HfYP2 (#166), (11-20) surface, 7.6 Å thick layer | mBEEF (remark: doubtful: it includes the strain energy of another functional's geometry) | surface energy γ: 1.46 J m-2
SrRh2Zn (R-3m), (10-10) surface, 7.6 Å film | DFT-PBEsol | surface energy γ: 1.49 J m-2
La2Ir2Ni (C2/m), neutral Ir vacancy, 30-atom cell | DFT-PBEsol | electronic density of states near the Fermi level (within about 0.4 eV): 0.710 states/eV per atom
In16Au2Ag3Ni3 (#23) | SevenNet-l3i5 (machine-learned potential) | highest phonon frequency at q = 0 for the cell used in the calculation: 154.3 1/cm | excess enthalpy over a mechanical mixture of Ibam Ag3AuIn8 and Ibam Ni3AuIn8: 18.64 meV per atom
Heusler FeCo2Si | LAK | electronic density of states near the Fermi level (within about 0.4 eV): 0.161 states/eV per atom | degree of spin polarisation around E_F: 84.30 % | highest spin magnetic moment among all atomic sites: 3.144 μB; vs lab value: ordered moment = 2.6 μB (L2_1 full Heusler, for Fe, 300 K, XMCD at L2)
Cu4Pt5Mo (#123) | PET-OMAD-S (machine-learned potential) | bulk modulus K: 211 GPa
Pd3AsSe (#12), (001) surface, 12.8 Å thick layer | DFT-PBEsol | electronic density of states near the Fermi level (within about 0.2 eV): 0.680 states/eV per atom
In2Cu2SeS3 (#5) | DFT-HSE06 | formation energy from the elements: -0.63 eV atom⁻¹